First-principles data

ordered GaTe$_{0.5}$Se$_{0.5}$ (space group Pnma, No. 62) by HISS+SOC -> calculated smallest direct gap 1.559 eV, hole mass (harmonic mean over directions) 0.295 m_e [measured: GaTe0.5Se0.5 (alloy, monoclinic, C2/m): band gap = 1.8 eV (nanostructure, photoluminescence)]
Co2MoSi3 (space group R3m) by HSEsol -> calculated smallest direct gap 1.456 eV